Calculated properties

[rVV10] Mo2S8TaV in P3m1, No. 156, neutral Ta-on-Mo antisite (Ta_Mo) (site 2 of 2), supercell of 36 atoms (remark: doubtful): D(E) averaged from about 0.4 eV below to about 0.4 eV above EF = 0.391 states/eV per atom, spin polarization P close to the Fermi level = -12.30 %, net spin magnetisation per cell = 2.745 μ_B
[r2SCAN+D3(BJ)] 4Hc-TaSe2 in P63mc, Cd substituting for Ta (site 1 of 2), 1 in 12: D(E) averaged from about 0.4 eV below to about 0.4 eV above EF = 0.580 states/eV per atom
[DFT-PBEsol] BPt3 in P6322, No. 182: D(E) averaged from about 0.4 eV below to about 0.4 eV above EF = 0.415 states/eV per atom
[MACE-MPA-0+D3(BJ) (machine-learned potential)] Ga4TeSeS2, neutral Ga vacancy (next to 1 Ga, 2 S and 1 Te) in a sheet, 32-atom cell, from the pure elements: formation enthalpy = 1.84 eV
[DFT-HSE06] TaTi2Mo5 in Fmmm: atomic volume = 15.7 Å^3/atom
[SevenNet-l3i5 (machine-learned potential)] As2La3P in Immm, No. 71: bulk modulus K = 68 GPa
[DFT-r2SCAN] FeMnSi4 in P4/mmm, No. 123: cell parameter a = 2.714 angstrom, lattice parameter c = 10.21 angstrom
[DFT-r2SCAN] titanite-type AlCaFO4Si, Ge-on-Al substitution (GeAl), 1 out of 6: net spin magnetisation per cell = 1 μ_B, highest spin magnetic moment among all atomic sites = 0.305 μ_B
[PBEsol+DMFT] CrN3Zr2 in Immm, No. 71: calculated VBM–CBM gap = 0.00 eV
[HISS] GeSb2Zr6 in P31m, No. 157: D(E) averaged from about 0.4 eV below to about 0.4 eV above EF = 0.357 states/eV per atom
[DFT-PBEsol] CdZn4S4Se in I-4m2, Br substituting for Se, 1 in 5: energy of substitution = 1.21 eV
[r2SCAN+D4] AuAl in P-6m2, In substituting for Al, 3.7% In: D(E) averaged from about 0.4 eV below to about 0.4 eV above EF = 0.285 states/eV per atom
[DFT-r2SCAN] AgAu2SrZn2(10-10) slab in P-3m1, No. 164, slab thickness = 7.7 Å: D(E) averaged from about 0.2 eV below to about 0.2 eV above EF = 0.357 states/eV per atom
[SOGGA] Co2Ni3Cu in P-3m1, (0001) surface, 18.2 Å film: D(E) averaged from about 0.2 eV below to about 0.2 eV above EF = 1.264 states/eV per atom, spin polarization P close to the Fermi level = -69.56 %, highest spin magnetic moment among all atomic sites = 1.714 μ_B
[DFT-r2SCAN] Cu2ZnI4 in I-42m, (101) surface, 10.6 Å film: calculated Eg (direct) = 2.515 eV [measured: Cu2ZnI4 (I-42m): band gap 3.1 eV (film, optical absorption)]
[DFT-PBEsol] monoclinic hafnia(100) slab in P21/c, No. 14, slab thickness = 15.1 Å: electron affinity χ = 3.63 eV [measured: HfO2 (phase not stated): electron affinity 2.5 eV]
[DFT-r2SCAN] NO2SrTa in Pm, No. 6, neutral missing O atom (VO) (site 2 of 6), supercell of 30 atoms: net spin magnetisation per cell = 0.001 μ_B, highest spin magnetic moment among all atomic sites = 0.000 μ_B
[DFT-r2SCAN] V2WSi6 in C222, (001) surface, 12.7 Å film: average nearest-neighbor distance = 2.493 angstrom, extent of the slab's atomic coordinates along the surface normal = 10.82 angstrom, minimum interatomic distance = 2.446 angstrom
[DFT-HSE06] CaCoSb2, (101) film, about 8 Å thick (on the ordered crystal's own axes), with Sn for the outermost Sb: D(E) averaged from about 0.2 eV below to about 0.2 eV above EF = 0.229 states/eV per atom
[DFT-PBEsol] Co3Ir2Rh(11-20) slab in P3m1, No. 156, slab thickness = 3.9 Å: average nearest-neighbor distance = 2.387 angstrom, extent of the slab's atomic coordinates along the surface normal = 2.538 angstrom, minimum interatomic distance = 2.195 angstrom
[DFT-r2SCAN] F12PbPt2Sr in R-3m, No. 166: hole eff. mass (directional harmonic avg.) = 2.142 m0, PbPtF6–SrPtF6 mixing energy (R-3m endmembers as reference) = -0.027 meV per atom
[DFT-HSE06] TiAg2Al9 in P4/mmm: ΔHf = -0.07 eV per atom
[DFT-HSE06] K2NiF4-type C2S, Sn-on-Si substitution (SnSi), 1 out of 9: energy of substitution = 4.90 eV
[DFT-r2SCAN] HK2RbTe in P4/mmm, No. 123, As-on-Te substitution (AsTe), 1 out of 8: cell parameter a = 5.394 angstrom, lattice parameter c = 5.536 angstrom, average distance from the impurity site to the 12 nearest atoms = 3.831 angstrom, atomic volume change ΔΩ/Ω0 = 0.126 %